Simulation summary

## TaS₂, ultrathin sheet
DFT (LDA) results
electron work function: 5.25 eV

## tetragonal PbHgS₂ (P4/mmm, tetragonal)
DFT (PBEsol) results
length of lattice vector a: 4.027 angstrom
unit cell dimension c: 5.664 angstrom
mass density: 8.529 g cm⁻³
mean distance to the closest neighbouring atom: 2.832 angstrom

## half-Heusler PtYSb
DFT (PBEsol) results
ΔHf: -1.24 eV atom⁻¹

## beta-Ge₃N₄ (P6₃/m, hexagonal), +1.6% uniaxial strain along [0001], other dimensions held
DFT (PBE) results
static dielectric constant: 10.4
observed: Ge3N4 (phase not stated): static permittivity 6.5 (film)

## NbN (I41md)
DFT (LDA) results
volume per atom: 10.7 Å3/atom
observed: NbN (Fm-3m): volume 10.52 Å³/atom (diffraction)

## cubic Zn₂PdAu (Fm3̄m, cubic)
DFT (PBE) results
mass density: 11.82 g cm⁻³
mean distance to the closest neighbouring atom: 2.706 angstrom
length of lattice vector a: 6.249 angstrom
average distance from the Pd site to its 8 nearest neighbors: 2.706 angstrom

## HfZr2TiO8 (Amm2)
DFT (PBEsol) results
calculated band-gap energy: 2.72 eV

## GeSi3C6 (Cm), +1.2% biaxial strain in the (010) plane
DFT (PBE) results
density of electronic states g(E) within roughly 0.2 eV on either side of the Fermi level: 0.167 states/eV per atom
ΔE vs. the undeformed cell: 2.013 meV atom⁻¹
⟨σ∥⟩ (tension positive): 4.267 GPa

## tetragonal AlInP₂ (P4̄m2, tetragonal), -1% uniaxial strain along [001]
GFN1-xTB (tight binding) results
ΔE vs. the undeformed cell: 0.365 meV atom⁻¹
uniaxial stress σ (positive in tension): -0.484 GPa

## hexagonal AlAs (P6₃/mmc, hexagonal), at 2 GPa
rev-vdW-DF2 results
volume per atom: 23.4 Å3/atom
observed: AlAs (F-43m) at ambient pressure: volume 22.67 Å³/atom (diffraction)

## pseudocubic In₂CdSe₄, -1.2% uniaxial strain along [100]
PBE+D3(BJ) results
volume per atom: 28.7 Å3/atom

## tetragonal Ti₂SnBaO₆ (I4mm, tetragonal)
optB86b-vdW results
remark: doubtful
electron band mass: 1.08 mₑ

## orthorhombic InNi₂Zr₂Sc₄ (Immm, orthorhombic)
DFT (PBE) results
magnetic moment: 0.00 μB/atom

## WMoS2Se2, sheet, +1.6% biaxial strain in its plane
hybrid DFT (HSE06) results
calculated min. direct gap: 2.057 eV

## tetragonal NiCo₃Fe₄ (I4/mmm, tetragonal)
DFT (PBE) results
wavenumber of the lowest-lying optical phonon at the Brillouin zone centre (negative if imaginary): 113.2 cm-1

## half-Heusler FeVSb, on the lattice of NbFeSb
DFT (PBEsol) results
mean distance to the closest neighbouring atom: 2.549 angstrom
average distance from the V site to its 4 nearest neighbors: 2.549 angstrom

## tetragonal MnIrBa₂O₆ (I4/mmm, tetragonal)
PBE+U results
length of lattice vector a: 5.872 angstrom
unit cell dimension c: 8.149 angstrom

## monoclinic ReHfSe₄ (P2/m, monoclinic), at 4 GPa
DFT (PBEsol) results
density of electronic states g(E) within roughly 0.2 eV on either side of the Fermi level: 0.477 states/eV per atom

## Ac2ZnSn (Fm-3m), +0.5% biaxial strain in the (001) plane
DFT (r2SCAN) results
volume per atom: 32.5 Å3/atom

## ZrHfS₂Se₂, ultrathin sheet, -1% biaxial strain in its plane
HSE03 results
calculated min. direct gap: 1.123 eV

## monoclinic CrMo₅N₆ (C2/m, monoclinic), -3% biaxial strain in the (001) plane
SevenNet-0 (machine-learned potential) results
ΔE vs. the undeformed cell: 32.47 meV atom⁻¹
⟨σ∥⟩ (tension positive): -18.59 GPa

## FeAl (Pm-3m)
DFT (PBEsol) results
remark: without LO-TO splitting
highest-frequency Γ mode without LO–TO splitting: 360 cm-1

## Pb3Sn2ZnSe6 (P4mm)
DFT (LDA) results
remark: doubtful: it includes the strain energy of another functional's geometry
ΔHf: -0.46 eV atom⁻¹

## rhombohedral Au₃Be₄Cd (R3, rhombohedral)
DFT (PBEsol) results
density of electronic states g(E) within roughly 0.2 eV on either side of the Fermi level: 0.181 states/eV per atom

## In2BrI (Cm)
PET-OMAD-S (machine-learned potential) results
B0: 20 GPa

## rhombohedral Nb₂CB (R3̄m, rhombohedral)
DFT (PBEsol) results
density of electronic states g(E) within roughly 0.2 eV on either side of the Fermi level: 0.402 states/eV per atom
average Fermi velocity: 4.958 10⁵ m/s

## orthorhombic Hf₃Zr₃N₈ (Imm2, orthorhombic)
HSE03 results
calculated band-gap energy: 1.55 eV

## monoclinic GaAlIn₂O₆ (Cm, monoclinic)
DFT (PBEsol) results
electron band mass: 0.25 mₑ

## orthorhombic TiHfSr₂O₆ (Pmm2, orthorhombic)
MACE-MPA-0 (machine-learned potential) results
wavenumber of the lowest-lying optical phonon at the Brillouin zone centre (negative if imaginary): -160.1 cm-1

## hexagonal Tl₃ScC₃ (P6₃/mmc, hexagonal)
PET-OMat-S (machine-learned potential) results
wavenumber of the lowest-lying optical phonon at the Brillouin zone centre (negative if imaginary): -160.2 cm-1

## trigonal Al₄Se₃S (P3m1, trigonal), +1.6% biaxial strain in the (0001) plane, other dimensions held
PBE+D3(BJ) results
calculated band-gap energy: 1.20 eV

## orthorhombic Al₃As₂Sb (C222₁, orthorhombic)
DFT (r2SCAN) results
volume per atom: 24.9 Å3/atom